At the r2SCAN+rVV10 level, HfSnPtSe6 [P312] shows a hole mass (harmonic mean over directions) of 0.928 m_e and a highest zone-centre vibration of the computed cell of 229.6 cm⁻¹.
At the hybrid DFT (HSE06) level, Hg2SnGeP4 [I-4] shows a mean electron effective mass of 0.05 m_e.
According to evGW0@r2SCAN, Li2MgZnH6 [R3] (under 3 GPa) has a calculated smallest direct gap of 5.174 eV.
According to DFT (r2SCAN), MgSiO3 [R32] (under 8 GPa) has a calculated smallest direct gap of 6.729 eV. Experimentally, MgSiO3 (enstatite, Pbca) at ambient pressure has a band gap of 8.8 eV (300 K, normal-incidence specular reflectance).
At the DFT (LDA) level, Al6AsN5 [P31m] shows a volume of 11.7 Å³/atom.
At the DFT (r2SCAN) level, Cs4Ca2Te3S [Cm] (strained +4.5% in shear between [001] and [010]) shows a lowest optical phonon at the zone centre (negative if imaginary) of 24.51 cm⁻¹, a mean electronic relative permittivity of 3.577 and a long-wavelength refractive index (mean over directions) of 1.891.
At the DFT (r2SCAN) level, NbZr2CN2 [Imm2] shows a density of states within about 0.2 eV of the Fermi level of 0.315 states/eV per atom, a Drude plasma energy (mean over directions) of 6.448 eV and a resistivity times mean free path, ρλ (mean over directions) of 9.403 10⁻¹⁶ Ω m².
At the hybrid DFT (HSE06) level, In3GaAs3Sb [R3m] (remark: doubtful: it includes the strain energy of another functional's geometry) shows a formation energy of -0.34 eV/atom.
At the HISS level, Pt3Hg2 [P-3m1] shows a density of states within about 0.2 eV of the Fermi level of 0.427 states/eV per atom.
According to DFT-PBEsol, Hf2MnVPt4 [Cmmm] (remark: doubtful) has a calculated band gap of 0.00 eV.
At the DFT (r2SCAN) level, ScAl3N4 [P3m1] ((0001) in-plane biaxial strain of -3%) shows an energy relative to the unstrained cell of 26.35 meV/atom and a mean in-plane stress, positive in tension of -12.77 GPa.
According to vdW-DF2, Y4ZrCu [P4/mmm] (lattice fixed to that of Sc4ZrCu) has a density of states within about 0.2 eV of the Fermi level of 1.105 states/eV per atom.
At the r2SCAN+D3(BJ) level, ZnBiBr [Cmcm] shows a formation energy of -0.49 eV/atom.
At the DFT-PBEsol level, Cu2In2S3Te [C2] shows a shear modulus (Hill average) of 24.49 GPa, a Young's modulus (Hill average) of 65.60 GPa, a Poisson's ratio (Hill average) of 0.340, a longitudinal speed of sound in a polycrystal of 4.357 km/s, a transverse speed of sound in a polycrystal of 2.148 km/s and an elastic Debye temperature of 253.6 K.
According to r2SCAN+rVV10, CsInS2 [R-3m] (remark: doubtful) has a mean electron effective mass of 0.24 m_e.
At the PET-OMat-S+D3(BJ) (machine-learned potential) level, H5NCl2 [Imm2] (under 8 GPa) shows a lowest optical phonon at the zone centre (negative if imaginary) of 129.1 cm⁻¹.
At the DFT-PBEsol level, NaBiHf2O6 [R3] (+1% uniaxial strain along [11-20]) shows a volume of 13.4 Å³/atom.
At the hybrid DFT (HSE06) level, Sc2TiCu3 [Cmmm] shows a net magnetic moment of 0.34 μB/atom.
At the hybrid DFT (HSE06) level, VPt [Pm-3m] (on the lattice of VRu) shows a largest spin moment on one atom of 2.189 μB.
At the r2SCAN+SOC level, AlZr3 [Pmm2] shows a density of states within about 0.2 eV of the Fermi level of 0.956 states/eV per atom and a mean Fermi velocity of 2.492 10⁵ m/s.
According to hybrid DFT (HSE06), ZnTe [P6422] has a calculated band gap of 1.28 eV. As measured, ZnTe (F-43m) has a band gap of 2.39 eV (2 K).
According to PBEsol+DMFT, Mn2FeAl [F-43m] has a calculated band gap of 0.00 eV.
According to PET-MAD-S 1.6 (machine-learned potential), InAlAsP [P-4m2] has a volume of 24.3 Å³/atom.
According to hybrid DFT (HSE06), B7N4Sb3 [I-4m2] has a calculated band gap of 0.00 eV.
At the DFT (LDA) level, LaY3Fe4C4 [I4mm] shows a formation energy of -0.29 eV/atom.
According to AFQMC, RbLiZnSe2 [I-4m2] has a cohesive energy of 3.079 eV/atom.
At the DFT-PBEsol level, LaIrGe2Si [I4mm] shows a bulk modulus of 119 GPa.
According to DFT (LDA), SiSn [R-3m] (under uniaxial strain of -1% in the [0001] direction) has a calculated band gap of 0.00 eV.
At the OFR2 level, HfNiPb [F-43m] shows a mean electron effective mass of 0.53 m_e.
According to MS-B86bl, TiMo2Se6 [P3m1] has a density of states within about 0.2 eV of the Fermi level of 0.140 states/eV per atom.
According to OFR2, FeC2N2SeS [Cm] (remark: not the ground state; doubtful: it includes the strain energy of another functional's geometry) has an energy of mixing from FeC2N2S2 and FeC2N2Se2 in the C2/m structure of -4.156 meV/atom.
At the SevenNet-0 (machine-learned potential) level, ZnAg3 [Pmmm] shows a volume of 17.3 Å³/atom.